Simulation summary

[PBE+D3(BJ)] Bi2Te2ClI (P3m1): formation energy per atom = -0.56 eV per atom
[SCAN] GeSi₂C₃ (C2/m) (remark: doubtful: it includes the strain energy of another functional's geometry): formation energy per atom = 0.55 eV per atom
[DFT-LDA] Sc₂ZrAs₂Se₂ (Pmmm), (001) biaxial strain, ε∥ = +2%, ε⊥ = 0: N(E) within ~0.2 eV of EF = 0.391 states/eV per atom, elastic strain energy = 12.52 meV per atom, average in-plane stress (σxx + σyy)/2 (tensile > 0) = 4.616 GPa
[MACE-MPA-0 (machine-learned potential)] ScIn₃O₆ (R3): cell volume per atom = 12.9 Å³ per atom
[PET-OMat-S (machine-learned potential)] PbCdSSe (P4/mmm): G_Hill = 27.30 GPa, Hill-averaged Young's modulus = 70.07 GPa, C11 = 94.16 GPa, C12 = 52.32 GPa, C13 = 21.65 GPa, C33 = 107.0 GPa
[PET-OMat-S (machine-learned potential)] SnSi₅C₆ (R3): cell volume per atom = 11.4 Å³ per atom
[GGA-PBE] MgSnV₂O₈ (Amm2) (remark: doubtful): direction-averaged hole mass mh (harmonic mean) = 1.524 mₑ
[PBEsol+D3(BJ)] MgAl₂SiO₆ (P3̄m1), (0001) plane strained biaxially by +3%: cell volume per atom = 10.0 Å³ per atom
[PET-MAD-S 1.6 (machine-learned potential)] cubic barium metatitanate (Pm3̄m), (111) plane strained biaxially by -1%: cell volume per atom = 12.6 Å³ per atom [expt.: unstrained BaTiO3 (Pm-3m): volume = 12.86 Å³/atom (diffraction)]
[GGA-PBEsol] FeNiF4 (Cmmm): largest atomic spin magnetic moment = 3.650 μB
[MEAM (force field)] bcc cobalt metal (remark: doubtful: the cell is unstable against strain in DFT): G_Hill = 79.22 GPa, Hill-averaged Young's modulus = 209.6 GPa, isotropic Poisson ratio (VRH) = 0.323, aggregate compressional wave velocity VP = 5.849 km s⁻¹, vt (polycrystal) = 2.993 km s⁻¹, elastic-constant Debye temperature TD = 448.0 K [expt.: Co (P63/mmc): longitudinal speed of sound = 5.827 km/s (298 K), transverse speed of sound = 3000 m/s, Debye temperature = 460 K (calorimetric); Co (α (hexagonal), P63/mmc): Poisson's ratio = 0.32; Co (α): Young's modulus = 210 GPa (298 K); Co (ε, hexagonal, P63/mmc): shear modulus = 76 GPa]
[PET-OMat-S (machine-learned potential)] Zn₂MnGe₂ (Imm2): cell volume per atom = 18.3 Å³ per atom
[WC] TiVO4, sheet: work function φ = 6.26 eV
[GGA-PBEsol] CsBrF (I4/mmm), (001) biaxial strain, ε∥ = +1.5%, ε⊥ = 0: electron band mass = 1.32 mₑ
[GGA-PBEsol] PdGe2 (Cmce): cell volume per atom = 17.1 Å³ per atom
[GGA-PBEsol] CuO2 (Fd-3m), -2% biaxial strain in the (001) plane: N(E) within ~0.4 eV of EF = 1.042 states/eV per atom, largest atomic spin magnetic moment = 0.000 μB